Calculations on MoRu [P-3m1] with WC yield a calculated electronic band gap of 0.00 eV. When Mo0.5Ru0.5 (alloy) is measured, the band gap is 0 eV (a metal, no gap).

Calculations on SiGe [Imm2] with optB88-vdW yield a calculated electronic band gap of 0.63 eV. As measured, Si0.5Ge0.5 (alloy, amorphous) has an optical gap of 1.45 eV (film, hydrogenated a-Si,Ge:H, about 50 at.% Ge, glow discharge, Tauc plot).

With r2SCAN, we obtain for In2TeS [Fmmm] ((001) in-plane biaxial strain of +1.6%) a calculated electronic band gap of 0.22 eV.

Calculations on a two-dimensional crystal of In3Ga5Se8 (in-plane strain: -2%, biaxial) with HSE06@PBE yield a calculated electronic band gap of 2.92 eV.

With PBEsol, we obtain for Ga6P2AsSb3 [P3m1] (+3% [0001]/[11-20] shear strain) a calculated electronic band gap of 0.00 eV.

Calculations on PdPb2 [I4/mcm] ((001) in-plane biaxial strain of -1%) with optB86b-vdW yield a calculated electronic band gap of 0.00 eV. Experimentally, unstrained PdPb2 (C16, I4/mcm) has a band gap of 0 eV (a metal, no gap).

Calculations on HfWN [P31m] ((11-20) in-plane biaxial strain of +1.6%) with LDA yield a calculated electronic band gap of 0.00 eV.

Calculations on LiYPCl [R3m] ((0001) in-plane biaxial strain of +0.75%) with HSE06@PBE yield a calculated electronic band gap of 2.75 eV.

Calculations on Al6Te7 [P21/m] with HSE06 yield a calculated electronic band gap of 0.00 eV.

Calculations on Hf4Al2CN [P-3m1] ((0001) in-plane biaxial strain of +1%) with r2SCAN yield a calculated electronic band gap of 0.00 eV.

With GW (G0W0 from PBE), we obtain for Li2ScYS4 [C2/m] (at the lattice parameters of Li2ScBiS4) a calculated electronic band gap of 3.28 eV.

Calculations on TaPtS4 [C2/m] (at 1 GPa) with optB88-vdW yield a calculated electronic band gap of 0.00 eV.

Calculations on Mg2BePAs [P3m1] with PBEsol+D3 yield a calculated electronic band gap of 1.02 eV.

Calculations on KYS2 [R-3m] with HSE06@PBE yield a calculated electronic band gap of 3.35 eV. In experiments on KYS2 (R-3m), the band gap is 4.01 eV (doped, band edge in photoluminescence excitation).

With HSE06@PBE, we obtain for InAlSb2 [R3m] (uniaxially strained by -3% along [0001], zero transverse strain) a calculated electronic band gap of 0.98 eV.

With PBE+D3(BJ), we obtain for KYInTaO6 [P4mm] a calculated electronic band gap of 2.15 eV.

Calculations on GeSi2O6 [C2] with HSE06@PBE yield a calculated electronic band gap of 6.30 eV.

With PBE, we obtain for LaMoP3 [Ama2] (4 GPa) a calculated electronic band gap of 0.00 eV.

With HSE06@PBE, we obtain for HfPtS4 [P2/m] ((100) in-plane biaxial strain of +1.6%) a calculated electronic band gap of 1.21 eV.

With PBEsol, we obtain for CaCN2 [R-3m] ((0001) in-plane biaxial strain of -1%) a calculated electronic band gap of 3.59 eV.

Calculations on K2Ag2SeTe [P4mm] with HSE06@PBE yield a calculated electronic band gap of 1.44 eV.

Calculations on Li2TaSbO6 [R3] with SCAN yield a calculated electronic band gap of 3.38 eV.

With HSE06@PBE, we obtain for InGaAl2N4 [P-6m2] (8 GPa) a calculated electronic band gap of 2.73 eV.

With PBE+D3, we obtain for In2SeS [R3m] a calculated electronic band gap of 0.45 eV.

With HSE06@PBE, we obtain for zincblende SiC (uniaxially strained by -1% along [001]) a calculated electronic band gap of 2.13 eV. In experiments on unstrained SiC (3C, F-43m), the band gap is 2.3 eV (indirect).

Calculations on InGaN2 [Pmn21] ((001) in-plane biaxial strain of +1%) with PBE0@PBE yield a calculated electronic band gap of 1.91 eV. When In0.5Ga0.5N (alloy, wurtzite, P63mc) is measured, the band gap is 1.75 eV (film, 295 K, optical absorption).

With PBE, we obtain for MnFe3 [Pmm2] ((010) in-plane biaxial strain of +0.8%) a calculated electronic band gap of 0.00 eV.

With PBE, we obtain for pyrite-type PtP2 [Pa-3] a calculated electronic band gap of 1.02 eV.

Calculations on InGaAlP3 [P3m1] with HSE06@PBE yield a calculated electronic band gap of 1.95 eV.

Calculations on Tl3GeF7 [P4/mbm] with PBE0@PBE yield a calculated electronic band gap of 5.48 eV.

With LDA, we obtain for NiS [Cmc21] (on the lattice of MnS) a calculated electronic band gap of 0.00 eV. In experiments on unstrained NiS (hexagonal NiAs-type, low-temperature phase, P63/mmc), the band gap is 0.15 eV (single crystal, optical reflectivity).

Calculations on orthorhombic Cu2GeSe3 with WC yield a calculated electronic band gap of 0.00 eV. As measured, it has a band gap of 0.8 eV.